With Stillinger-Weber (force field), we obtain for CdHgSSe [Pmm2, No. 25] an average volume per atom of 26.4 Å3/atom.
With optB88-vdW, we obtain for ordered Cd₀.₅Zn₀.₅S [R3m, No. 160] an average volume per atom of 22.9 Å3/atom.
Calculations on Pb4Se3Te [Cmmm] with SevenNet-l3i5 (machine-learned potential) yield an average volume per atom of 31.4 Å3/atom.
With MACE-MPA-0 (machine-learned potential), we obtain for Cd6Zn2SSe7 [P3m1] (+3% biaxial strain in the (0001) plane) an average volume per atom of 29.1 Å3/atom.
With OFR2, we obtain for TiFeNiAl [F4̄3m, No. 216] an average volume per atom of 12.2 Å3/atom.
With GGA-PBEsol, we obtain for La6CoO12 [R-3] an average volume per atom of 15.2 Å3/atom.
With r²SCAN, we obtain for HfScRh₂Cu₂Si₄ [C222, No. 21] an average volume per atom of 14.7 Å3/atom.
With r²SCAN+D3(BJ)-ATM, we obtain for Na5Li3S4 [Pm] an average volume per atom of 18.4 Å3/atom.
With CHGNet 0.3.0 (machine-learned potential), we obtain for La₂Sc₃P₄As [Imm2, No. 44] an average volume per atom of 22.9 Å3/atom.
Calculations on NaF₂ [C2/m, No. 12] with PBEsol+D3 yield an average volume per atom of 12.6 Å3/atom.
With r²SCAN+SOC, we obtain for CaScPt₂Zn [I4̄m2, No. 119] an average volume per atom of 20.1 Å3/atom.
Calculations on In₂GaBSbP₃ [Pmm2, No. 25] with r²SCAN yield an average volume per atom of 22.3 Å3/atom.
Calculations on ordered SnS₁.₅Se₀.₅ [C2/m, No. 12] with DFT-LDA yield an average volume per atom of 22.9 Å3/atom.
With SevenNet-0 (machine-learned potential), we obtain for GdKO₂ [R3̄m, No. 166] an average volume per atom of 19.7 Å3/atom.
With mBEEF, we obtain for cubic CdO2 [Pa-3] (-3.6% biaxial strain in the (110) plane) an average volume per atom of 12.6 Å3/atom.
Calculations on C₆N₄ [P2₁/c, No. 14] (at 1.5 GPa) with PET-OMat-S+D3(BJ) (machine-learned potential) yield an average volume per atom of 13.6 Å3/atom.
With PET-MAD-S 1.6 (machine-learned potential), we obtain for Co₂RhNi₃Mg₆ [Immm, No. 71] (-2% biaxial strain in the (001) plane) an average volume per atom of 13.2 Å3/atom.
With r²SCANh, we obtain for Mg₂Si [Fm3̄m, No. 225] (-1.2% uniaxial strain along [001]) an average volume per atom of 20.9 Å3/atom. In the lab, unstrained Mg2Si (Fm-3m) shows a volume of 21.22 Å³/atom (diffraction).
With GGA-PBEsol, we obtain for B2NP [I-42d] (+2% uniaxial strain along [100]) an average volume per atom of 8.6 Å3/atom.
With r²SCAN, we obtain for MoRu3 [Pmm2] an average volume per atom of 14.0 Å3/atom.
Calculations on TaNi₂Si₂ [I4/mmm, No. 139] with r²SCAN+rVV10 yield an average volume per atom of 12.6 Å3/atom.
Calculations on Ba₂Nb₂O₇ [C2/m, No. 12] (-1.5% uniaxial strain along [010]) with GGA-PBEsol yield an average volume per atom of 19.9 Å3/atom.
Calculations on PtTe2 [P-3m1] with WC yield an average volume per atom of 24.8 Å3/atom. When it is measured, the volume is 24.43 Å³/atom (diffraction).
With GGA-PBEsol, we obtain for LiScCuAl [F4̄3m, No. 216] an average volume per atom of 14.8 Å3/atom.